Q: What does r2SCAN+D3 give for α-manganese molybdate (remark: D3 may have made this false)?
A: The spin contribution to the Mn magnetic moment is 4.05 Bohr magnetons.

Q: What does RPBE give for CsMnBr3 [P63/mmc]?
A: The spin contribution to the Mn magnetic moment is 4.45 Bohr magnetons.
As measured, CsMnBr3 (P63/mmc) has an ordered moment of 3.5 μB (CsNiCl3 type, for Mn, 4.5 K).

Q: What does BLYP give for K2Mn(SO4)2·2H2O [P-1, triclinic]?
A: The spin contribution to the Mn magnetic moment is 4.22 Bohr magnetons.

Q: What does revPBE+D3 give for orthorhombic perovskite sodium manganese trifluoride?
A: The spin contribution to the Mn magnetic moment is 4.17 Bohr magnetons.

Task: estimate the GGA-PBE result for MnAl2O4 spinel [Fd-3m].
Answer: spin contribution to the Mn magnetic moment 3.87 Bohr magnetons
As measured, MnAl2O4 (Fd-3m) has an ordered moment of 3.58 μB (spinel, for Mn, 4.2 K, tetrahedral site, inversion 0.042, not corrected for inversion, neutron diffraction).

Q: What does revPBE give for Heusler Mn2VAl [Fm-3m, cubic]?
A: The spin contribution to the Mn magnetic moment is 1.46 Bohr magnetons and the spin contribution to the V magnetic moment is 0.85 Bohr magnetons.
Experimentally, it has an ordered moment of 1.5 μB (for Mn, give or take 0.3, by neutron diffraction) and an ordered moment of 0.9 μB (for V, by neutron diffraction).

Task: estimate the PBE+U result for barium manganese antimonide (BaMn2Sb2) [I4/mmm, tetragonal].
Answer: spin contribution to the Mn magnetic moment 4.49 Bohr magnetons
As measured, it has an ordered moment of 3.83 μB (for Mn, at 6 K, by neutron diffraction, on a single crystal).

Task: estimate the r2SCAN+rVV10 result for barium manganese fluoride (BaMnF4) [Cmc21, orthorhombic].
Answer: spin contribution to the Mn magnetic moment 4.15 Bohr magnetons
Experimentally, it has an ordered moment of 4.8 μB (for Mn, neutron diffraction).